Calculated properties

C4H8N3O4P in P1, no. 1 | MACE-MPA-0+D3(BJ) (machine-learned potential) | V/N: 10.0 Å3/atom; vs lab value: volume = 9.61 Å³/atom (293 K, diffraction)
YCoZn4 in F-43m, no. 216 | MACE-MPA-0 (machine-learned potential) | V/N: 15.4 Å3/atom
PuGe3 in P4/mmm, no. 123 | SevenNet-0 (machine-learned potential) | V/N: 17.9 Å3/atom
stannite Cu2HgGeS4 in I-42m, no. 121, under biaxial strain of +1% in the (100) plane | DFT-PBEsol | V/N: 19.8 Å3/atom; vs lab value: unstrained Cu2HgGeS4 (I-42m): volume = 19.84 Å³/atom (diffraction)
ZrTiAs2Se2 in Imm2 | DFT-r2SCAN | V/N: 19.4 Å3/atom
NaHgBr3 in Pm-3m | DFT-PBEsol | V/N: 33.0 Å3/atom
GeClF3 in Cmc2_1, no. 36, under 3 GPa pressure | rVV10 | V/N: 15.6 Å3/atom
Pt3Au in Pm-3m, no. 221 | DFT (LDA) | V/N: 15.2 Å3/atom
C6H10Cl4N4Sn in P-1, no. 2 | r2SCAN+D3(BJ) | V/N: 13.5 Å3/atom
Mn3Pd4In in I4/mmm, no. 139 | DFT-r2SCAN (remark: not the ground state) | V/N: 15.6 Å3/atom
Mo2ZnN in P63/mmc | PET-OMat-S (machine-learned potential) | V/N: 12.8 Å3/atom
ThFe2Si2 in I4/mmm | PET-OMat-S (machine-learned potential) | V/N: 15.7 Å3/atom
Hf3ZrSe3Te5 in P3m1, at 3 GPa | rev-vdW-DF2 | V/N: 25.8 Å3/atom
Ta8Nb2Pd in C2/m, no. 12, uniaxial [010] strain of +0.8% | DFT-r2SCAN | V/N: 17.8 Å3/atom
GeCu2O4 in C2/c, no. 15 | MACE-MPA-0 (machine-learned potential) (remark: doubtful: it relaxed to a cell whose proportions differ from the given one's by over 8%) | V/N: 12.2 Å3/atom
B2 RuAl, under biaxial strain of +0.8% in the (110) plane | LAK | V/N: 13.7 Å3/atom; vs lab value: unstrained RuAl (Pm-3m): volume = 13.39 Å³/atom (diffraction)